Computed values

Measurements on SmBiW2O9 (Pnma) find a = 32.38, b = 5.664, c = 3.996 Å (293 K, diffraction, on the paper's own axes). Calculations on SmBiW2O9 (space group Pnma) with LAK yield a length of lattice vector a of 32.541 Å, a lattice constant b of 5.705 Å and a c lattice constant of 4.074 Å.
In experiments on AgAlS2 (I-42d), a = 5.707, c = 10.28 Å (chalcopyrite, 298 K). With r²SCAN, we obtain for chalcopyrite silver aluminum disulfide a length of lattice vector a of 5.732 Å and a c lattice constant of 10.340 Å.
Calculations on Sr(OH)2 (space group Pnma) with revPBE+D3 yield a length of lattice vector a of 9.866 Å, a lattice constant b of 3.917 Å and a c lattice constant of 6.028 Å.
In the lab, Tl4CdI6 (P4/mnc) shows a = 9.232, c = 9.601 Å (293 K, diffraction). Calculations on Tl4CdI6 (space group P4/mnc) with HSEsol yield a length of lattice vector a of 9.095 Å and a c lattice constant of 9.654 Å.
In the lab, VCo3 (P63/mmc) shows a = 5.032, c = 12.27 Å (diffraction). With vdW-DF3-opt2, we obtain for VCo3 (space group P6_3/mmc) a length of lattice vector a of 4.936 Å and a c lattice constant of 12.030 Å.
Experimentally, Sr2(VO)3(SeO3)5 (Pnma) has a = 16.921, b = 10.644, c = 9.059 Å (293 K, diffraction, on the paper's own axes). With HSEsol, we obtain for Sr2(VO)3(SeO3)5 (space group Pnma) a length of lattice vector a of 16.632 Å, a lattice constant b of 10.562 Å and a c lattice constant of 8.986 Å.
When YF3 (Pnma) is measured, a = 6.367, b = 6.858, c = 4.393 Å (orthorhombic beta-YF3 type, 293 K, Pnma setting, X-ray diffraction, on the paper's own axes). With r²SCAN, we obtain for β-yttrium trifluoride a length of lattice vector a of 6.378 Å, a lattice constant b of 6.862 Å and a c lattice constant of 4.375 Å.
In the lab, FeB (Pnma) shows a = 5.493 Å (polycrystal, XRD, on the paper's own axes). Calculations on B27 iron monoboride with vdW-DF-cx yield a length of lattice vector a of 5.355 Å, a lattice constant b of 2.940 Å and a c lattice constant of 3.968 Å.
In the lab, TbInO3 (P63cm) shows a = 6.309, c = 12.307 Å (273 K, diffraction). With LAK, we obtain for h-terbium indate a length of lattice vector a of 6.368 Å and a c lattice constant of 12.395 Å.
As measured, KCuF3 (I4/mcm) has a = 5.855, c = 7.846 Å (tetragonal perovskite, 295 K). With BEEF-vdW, we obtain for tetragonal potassium copper trifluoride (space group I4/mcm) a length of lattice vector a of 6.103 Å and a c lattice constant of 7.997 Å.
When ScIr2 (Fd-3m) is measured, a = 7.348 Å (C15). With GGA-PBEsol, we obtain for cubic Laves phase ScIr2 a length of lattice vector a of 7.323 Å.
As measured, NaBr (Fm-3m) has a = 5.94 Å (NaCl structure, x-ray diffraction). With GGA-PBE, we obtain for rock-salt sodium bromide a length of lattice vector a of 6.033 Å.
Experiment gives BeH2 (Ibam) a = 4.16, b = 9.082, c = 7.707 Å (diffraction, on the paper's own axes). Calculations on body-centered orthorhombic beryllium hydride with optB86b-vdW yield a length of lattice vector a of 4.076 Å, a lattice constant b of 8.939 Å and a c lattice constant of 7.629 Å.
When Ir (Fm-3m) is measured, a = 3.839 Å (fcc, synthetic). With B3LYP, we obtain for fcc Ir (space group Fm-3m) a length of lattice vector a of 3.885 Å.
Experimentally, Na2Ti2As2O (I4/mmm) has a = 4.081, c = 15.331 Å (anti-K2NiF4 type, 310 K, powder neutron diffraction). With optB88-vdW, we obtain for Na2Ti2As2O (space group I4/mmm) a length of lattice vector a of 4.057 Å and a c lattice constant of 15.232 Å.
Measurements on Ga2Se3 (Cc) find a = 6.661, b = 11.652, c = 6.649 Å (X-ray powder diffraction, on the paper's own axes). With HSE06+D3, we obtain for beta-digallium triselenide (space group Cc) a length of lattice vector a of 6.605 Å, a lattice constant b of 11.527 Å, a c lattice constant of 6.593 Å and an angle between the a and c axes of 108.85 °.
Experiment gives Ni2HfGa (Fm-3m) a = 6.045 Å (diffraction). Calculations on Ni2HfGa (space group Fm-3m) with MS2 yield a length of lattice vector a of 5.992 Å.
Experimentally, V5Ge3 (I4/mcm) has a = 9.566, c = 4.841 Å (polycrystal, powder X-ray diffraction). With r²SCAN+rVV10, we obtain for V5Ge3 (space group I4/mcm) a length of lattice vector a of 9.552 Å and a c lattice constant of 4.806 Å.
Experiment gives ZnSc2S4 (Fd-3m) a = 10.483 Å (spinel). With r²SCANh, we obtain for ZnSc2S4 (space group Fd-3m) a length of lattice vector a of 10.489 Å.
Measurements on KEuPSe4 (P21/m) find a = 6.847, b = 6.952, c = 9.044 Å (crystal structure refinement, on the paper's own axes). With BLYP, we obtain for KEuPSe4 (space group P2_1/m) a length of lattice vector a of 7.195 Å, a lattice constant b of 7.181 Å, a c lattice constant of 9.428 Å and an angle between the a and c axes of 106.14 °.
When Cs2CdGe3Se8 (P212121) is measured, a = 7.705, b = 12.682, c = 17.821 Å (293 K, diffraction, on the paper's own axes). With GGA-PBEsol, we obtain for Cs2CdGe3Se8 (space group P2_12_12_1) a length of lattice vector a of 7.686 Å, a lattice constant b of 12.641 Å and a c lattice constant of 17.807 Å.
Experimentally, Re3B (Cmcm) has a = 2.89, b = 9.313, c = 7.258 Å (diffraction, on the paper's own axes). With revPBE+D3, we obtain for Re3B (space group Cmcm) a length of lattice vector a of 2.877 Å, a lattice constant b of 9.314 Å and a c lattice constant of 7.260 Å.
In experiments on LaCuOTe (P4/nmm), a = 4.178 Å (single crystal, 153 K, single-crystal X-ray diffraction). Calculations on LaCuOTe (space group P4/nmm) with HSE06 yield a length of lattice vector a of 4.174 Å and a c lattice constant of 9.430 Å.
Measurements on GeI2 (P-3m1) find a = 4.249 Å (CdI2 type). Calculations on CdI2-type GeI2 (space group P-3m1) with GGA-PBE yield a length of lattice vector a of 4.303 Å and a c lattice constant of 7.757 Å.